In the lab, GaTe (C2/m) shows an ionisation energy of 4.95 eV.
Q: What does PBEsol+D3 give for a two-dimensional structure of ε-GaTe (2-layer) (remark: doubtful)?
A: The ionization potential is 4.8 eV.

Q: What does PBEsol+D3 give for the (11-20) surface of MgGeN2 in P3m1 (8.0 Å film)?
A: The ionization potential is 4.7 eV.

Q: What does DFT (PBEsol) give for the (010) surface of SnSiO4 in Cmmm (6.4 Å film)?
A: The ionization potential is 7.6 eV.

Task: estimate the PW91 result for a (11-20)-oriented trigonal Ga2AlP3 surface in P3m1, trigonal (7.7-Å-thick slab).
Answer: ionization potential 5.5 eV

Q: What does DFT (PBE) give for the (11-20) surface of ZnGeN2 in P3m1 (7.9 Å film)?
A: The ionization potential is 5.2 eV.

Task: estimate the HSE06@PBE result for a (100)-oriented perovskite MgGeO3 surface (10.3-Å-thick slab).
Answer: ionization potential 7.7 eV

Q: What does HSE06@PBE give for the (010) surface of BiNbO4 in P2/c (11.5 Å film)?
A: The ionization potential is 7.8 eV.

In the lab, the (110) surface of ZnS (F-43m) shows an ionisation energy of 7.5 eV ((110) face, photoemission).
Q: What does HSE06@PBE give for the (110) facet of sphalerite (ZnS) (9.6-Å-thick slab)?
A: The ionization potential is 6.9 eV.

Q: What does DFT (PBE) give for a (010)-oriented monoclinic MnSbS2Br surface in C2/m, monoclinic (5.7-Å-thick slab)?
A: The ionization potential is 4.5 eV.

Experimentally, AgCl (Fm-3m) has an ionisation energy of 6 eV (photoemission threshold).
Q: What does HSE06@PBE give for the (001) surface of rock-salt AgCl in Fm-3m (16.8 Å film)?
A: The ionization potential is 6.7 eV.

Q: What does r2SCAN+rVV10 give for a two-dimensional structure of trigonal SiSSe in P3m1, trigonal (4-layer) (remark: doubtful)?
A: The ionization potential is 5.2 eV.

Task: estimate the PBE+D3 result for the (010) surface of SrCa3O4 in C2/m (8.6 Å film).
Answer: ionization potential 3.3 eV

Task: estimate the SCAN result for a (11-20)-oriented trigonal ordered Ga0.5Al0.5P surface in P3m1, trigonal (9.6-Å-thick slab).
Answer: ionization potential 5.9 eV

Task: estimate the DFT (r2SCAN) result for a (010)-oriented m-Li2ZrO3 surface (13.6-Å-thick slab).
Answer: ionization potential 5.6 eV

Task: estimate the rev-vdW-DF2 result for a sheet of ScVAs2Br2 in Pm (1 layer) (remark: doubtful).
Answer: ionization potential 5.3 eV

Q: What does DFT (LDA) give for a two-dimensional structure of monoclinic BiSbTe3 in P2/m, monoclinic (2-layer)?
A: The ionization potential is 5.0 eV.